According to LDA, Al1 Cu1 (No. 187) (+1% uniaxial strain along [1-100]) (remark: doubtful) has a tension-positive uniaxial stress of 1.278 GPa.
According to GGA-PBEsol, Cr3 Se6 Ti1 (No. 146) has a calculated density of 6.042 g/cm3, a nearest-neighbor distance averaged over all atoms of 2.468 Å, a unit-cell parameter a of 6.167 Å, a lattice parameter c of 16.97 Å and a mean bond length between the Se site and its 4 nearest neighbours of 2.492 Å.
In experiments on YS (Fm-3m) at ambient pressure, the band gap is 0 eV (a metal, no gap). According to r²SCAN, rock-salt yttrium monosulfide (at 6 GPa) has a theoretical E_gap of 0.00 eV.
At the PBE+D3(BJ) level, BiSb3Te6 (R3m) shows a unit-cell parameter a of 4.302 Å, a lattice parameter c of 59.91 Å, a calculated density of 6.950 g/cm3, a nearest-neighbor distance averaged over all atoms of 3.050 Å, a minimum distance from Bi to its nearest neighbors of 3.060 Å and a maximum distance from Bi to its first-shell neighbors of 3.233 Å.
In the lab, ZnO (P63mc) shows an electronic permittivity of 3.72. At the GGA-PBE level, ZnO (F-43m) (remark: doubtful) shows an average electronic part of the relative permittivity of 6.310.
At the MACE-MPA-0 (machine-learned potential) level, Ti7IrSi8 (Pm) (remark: without LO-TO splitting) shows a highest-frequency Γ mode without LO–TO splitting of 388 1/cm.
At the r²SCAN level, Al1 Ga1 N5 Sc3 (No. 8) shows a calculated density of 4.772 g/cm3, a nearest-neighbor distance averaged over all atoms of 2.121 Å, a unit-cell parameter a of 10.18 Å, a lattice parameter b of 3.085 Å, a lattice parameter c of 7.590 Å and a β angle of the conventional unit cell of 118.2 deg.
Experimentally, FeGe (hexagonal, P6/mmm) has a = 4.997 Å. According to GGA-PBE, kagome iron germanide (spins alternating (0001) planes) has a unit-cell parameter a of 4.962 Å, a lattice parameter c of 4.054 Å, a calculated density of 7.404 g/cm3 and a nearest-neighbor distance averaged over all atoms of 2.481 Å.
At the GGA-PBE level, Al2 Hf1 Ni2 Zr1 (No. 189) shows a theoretical E_gap of 0.00 eV.
According to r²SCAN, Al2 Ga1 In2 Sb5 (No. 8) (-1.5% biaxial strain in the (001) plane) has a unit-cell parameter a of 14.59 Å, a lattice parameter b of 4.400 Å, a lattice parameter c of 10.97 Å, a calculated density of 5.158 g/cm3, a nearest-neighbor distance averaged over all atoms of 2.685 Å and a minimum distance from Al to its nearest neighbors of 2.650 Å.
As measured, Cu1 Zr1 (Pm-3m) has a = 3.262 Å (experimental value quoted from Pearson's handbook). As measured, Cu1 Zr1 (amorphous, metallic glass) has a density of 7.33 g/cm³. At the GGA-PBE level, Cu1 Zr1 (No. 221) shows a unit-cell parameter a of 3.271 Å, a calculated density of 7.346 g/cm3, a nearest-neighbor distance averaged over all atoms of 2.832 Å, a minimum distance from Zr to its nearest neighbors of 2.832 Å and a maximum distance from Zr to its first-shell neighbors of 2.832 Å.
According to r²SCAN, an atomically thin sheet of ferrous chloride has a theoretical E_gap of 0.00 eV.
At the SevenNet-l3i5+D3(BJ) (machine-learned potential) level, CdHgZn2S4 (P3m1) (+1% biaxial strain in the (10-10) plane) (remark: without LO-TO splitting) shows a highest-frequency Γ mode without LO–TO splitting of 323 1/cm.
Measurements on NaOH (Cmcm) find a refractive index of 1.472 (orthorhombic, at 589 nm, greatest principal value). According to GGA-PBE, orthorhombic sodium hydroxide has an average electronic part of the relative permittivity of 2.337 and a n_avg (long-wavelength limit, mean over directions) of 1.529.
According to PBE+D3(BJ), Br1 Cu1 Ga1 I3 (No. 8) has a ΔE_f of -0.60 eV atom⁻¹.
At the GGA-PBE level, LiMg6MnO8 (P4/mmm) shows a theoretical E_gap of 0.00 eV.
At the r²SCAN level, RuCoSi4 (R-3m) shows a unit-cell parameter a of 3.716 Å, a lattice parameter c of 20.56 Å, a calculated density of 5.517 g/cm3, a nearest-neighbor distance averaged over all atoms of 2.304 Å, a minimum distance from Ru to its nearest neighbors of 2.448 Å and a maximum distance from Ru to its first-shell neighbors of 2.556 Å.
According to GGA-PBEsol, S6 Se1 Zn7 (No. 44) has a theoretical direct gap E_g,dir of 1.768 eV.
At the HSE06@PBE level, disilicon dinitride oxide (No. 36) (+3% uniaxial strain along [010], other dimensions held) shows a theoretical E_gap of 6.23 eV.
According to MACE-MPA-0 (machine-learned potential), α-quartz silica (+1.5% uniaxial strain along [0001]) has a strain energy per atom of 0.844 meV/atom and a tension-positive uniaxial stress of 1.364 GPa.
In experiments on NaNO3 (R-3c), the formation enthalpy is -467.85 kJ/mol, or -0.96979 eV/atom (298 K). At the GGA-PBEsol level, NaNO3 (R3m) shows a ΔE_f of -1.03 eV atom⁻¹.
According to MACE-MPA-0 (machine-learned potential), Ba1 Ca1 O6 Zr2 (No. 123) has an atomic volume of 14.9 Å³ per atom.
According to GFN1-xTB (tight binding), SnGe3 (P-3m1) (-0.8% biaxial strain in the (0001) plane) has a lowest optical-branch frequency at the BZ center (negative for an imaginary mode) of 28.23 1/cm.
Experimentally, Al1 Ga1 O3 (alloy, R-3c) has a band gap of 6.45 eV (film, XPS energy-loss onset). At the RPBE level, Al1 Ga1 O3 (No. 155) shows a theoretical direct gap E_g,dir of 4.029 eV.